Computed values

Task: estimate the LDA result for Cl$_{Se}$ (site 5 of 7) in ordered SnS$_{0.25}$Se$_{1.75}$ (P3m1) (1/21 substitution).
Answer: calculated widest gap near the Fermi level 0.230 eV and calculated gap between filled and empty levels 0.000 eV

Q: What does HSE03 give for a neutral O vacancy in wurtzite MgO (P63mc) (48-atom cell)?
A: The calculated widest gap near the Fermi level is 2.877 eV and the calculated gap between filled and empty levels is 2.877 eV.
In the lab, undoped MgO (Fm-3m) shows a band gap of 7.8 eV.

Q: What does HSE06 give for ordered Hf$_{0.25}$Zr$_{0.75}$O$_{2}$ (I$\bar{4}$2m)?
A: The calculated widest gap near the Fermi level is 5.796 eV and the calculated gap between filled and empty levels is 5.796 eV.

Q: What does HSE06@PBE give for ordered PbSe$_{0.5}$Te$_{0.5}$ (R$\bar{3}$m)?
A: The calculated widest gap near the Fermi level is 0.930 eV and the calculated gap between filled and empty levels is 0.930 eV.
Experimentally, PbSe0.5Te0.5 (alloy, Fm-3m) has a band gap of 0.3 eV (300 K, optical gap).

Task: estimate the PBE0@PBE result for Al$_{Ga}$ (q = 0) (site 3 of 3) in ordered Ga$_{0.6}$Al$_{0.4}$Sb (Cm) (30 atoms/cell).
Answer: calculated widest gap near the Fermi level 1.816 eV and calculated gap between filled and empty levels 1.816 eV
Measurements on Ga0.6Al0.4Sb (alloy, F-43m) find a band gap of 1.16 eV (300 K, cast ingot, p-type 8.6e17 to 2.8e18 cm-3, optical).

Q: What does PBE give for O$_{N}$ (site 6 of 8) in GeSi$_{2}$N$_{4}$ (Pm) (1/16 substitution)?
A: The calculated widest gap near the Fermi level is 3.033 eV and the calculated gap between filled and empty levels is 0.000 eV.

Task: estimate the PBE0 result for Ta$_{Zr}$ in SiZrO$_{4}$ (I$\bar{4}$m2) (-3.6% biaxial strain in the (001) plane (indexed on the ordered cell), 1 in 5).
Answer: calculated widest gap near the Fermi level 3.680 eV, calculated gap between filled and empty levels 1.598 eV, net spin moment of the cell 1 μB and largest spin moment on one atom 0.668 μB
When undoped SiZrO4 (body-centred tetragonal, I41/amd) is measured, the band gap is 6.5 eV (approximate).

Q: What does HSE06@PBE give for V$_{Ge}$ (q = 0) in ZrGeO$_{4}$ (Cmmm) (24 atoms/cell)?
A: The calculated widest gap near the Fermi level is 2.558 eV, the calculated gap between filled and empty levels is 1.856 eV, the net spin moment of the cell is 4 μB and the largest spin moment on one atom is 0.642 μB.